[PET-OMat-S (machine-learned potential)] CoFe7 (Fm-3m, no. 225): average volume per atom = 10.6 Å^3/atom
[PBEsol] BeHg3S4 (I-42m, no. 121): average volume per atom = 21.9 Å^3/atom
[PBEsol] BaRhPO6 (P312, no. 149): average volume per atom = 13.3 Å^3/atom
[PBEsol] HfZrV2Ge2 (I4mm): average volume per atom = 16.3 Å^3/atom
[PBEsol] NbMo2Cu (Ama2, no. 40): average volume per atom = 14.9 Å^3/atom
[PET-OMat-S (machine-learned potential)] GeCdSn2SbAs3 (Cm, no. 8): average volume per atom = 30.9 Å^3/atom
[r2SCAN] MoNiGe (Pnma, no. 62): average volume per atom = 13.4 Å^3/atom
[Stillinger-Weber (force field)] Zn3S2Te (P3m1, no. 156), (0001) biaxial strain, ε = -0.5%: average volume per atom = 22.8 Å^3/atom
[PET-OMAD-S (machine-learned potential)] Zn2SeTe (R-3m, no. 166): average volume per atom = 20.4 Å^3/atom
[PBEsol] Nb3Se (Pm-3n, no. 223): average volume per atom = 16.6 Å^3/atom
[r2SCAN] B2PAs (P-4m2), at 4 GPa: average volume per atom = 12.3 Å^3/atom
[r2SCAN+D3(BJ)-ATM] AgAl3As2Se2 (P-4m2): average volume per atom = 23.5 Å^3/atom
[LDA] Zr3As (Pm-3n, no. 223): average volume per atom = 19.2 Å^3/atom
[r2SCAN] Ti2Nb3 (R-3m, no. 166): average volume per atom = 17.6 Å^3/atom
[LDA] MgSc2HfO6 (R-3, no. 148): average volume per atom = 11.6 Å^3/atom
[PBEsol] Ga3AlPAs3 (Pmm2, no. 25), (001) biaxial strain, ε = -1.5%: average volume per atom = 21.7 Å^3/atom
[r2SCAN] TaP2 (P6/mmm, no. 191): average volume per atom = 14.6 Å^3/atom
[PET-OMAD-S (machine-learned potential)] In3AlSb4 (I-42m, no. 121): average volume per atom = 33.1 Å^3/atom
[r2SCAN+D3(BJ)-ATM] YHf2B6 (P6/mmm, no. 191): average volume per atom = 10.5 Å^3/atom
[WC] Zn2CdSe3 (Cmc21, no. 36): average volume per atom = 24.6 Å^3/atom
[HSE06] D019 WCo3 (P63/mmc), -2% biaxial strain in the (0001) plane (remark: doubtful): average volume per atom = 11.2 Å^3/atom [experiment: unstrained WCo3 (P63/mmc): volume = 11.69 Å³/atom (diffraction)]
[PET-MAD-S 1.6 (machine-learned potential)] InN (F-43m), -1% uniaxial strain along [110]: average volume per atom = 15.5 Å^3/atom [experiment: unstrained InN (P63mc): volume = 15.39 Å³/atom (diffraction)]
[LDA] NiB (P63/mmc): average volume per atom = 8.1 Å^3/atom [experiment: NiB (Cmcm): volume = 8.02 Å³/atom (diffraction)]
[HSE06+D3(BJ)] Y2H2SeS3 (Pm, no. 6), +0.75% [010] uniaxial strain: average volume per atom = 21.0 Å^3/atom